1. NaLi2H3 in P-3m1: LDA calculated bandgap 3.50 eV
2. vacancy-ordered double perovskite Cs2HfCl6(111) slab, thickness t = 17.8 Å: HSE06@PBE calculated direct gap E_g,dir 5.822 eV [expt.: bulk Cs2HfCl6 (Fm-3m): optical gap = 5.6 eV (powder, photoluminescence excitation maximum of the intrinsic 375 nm emission)]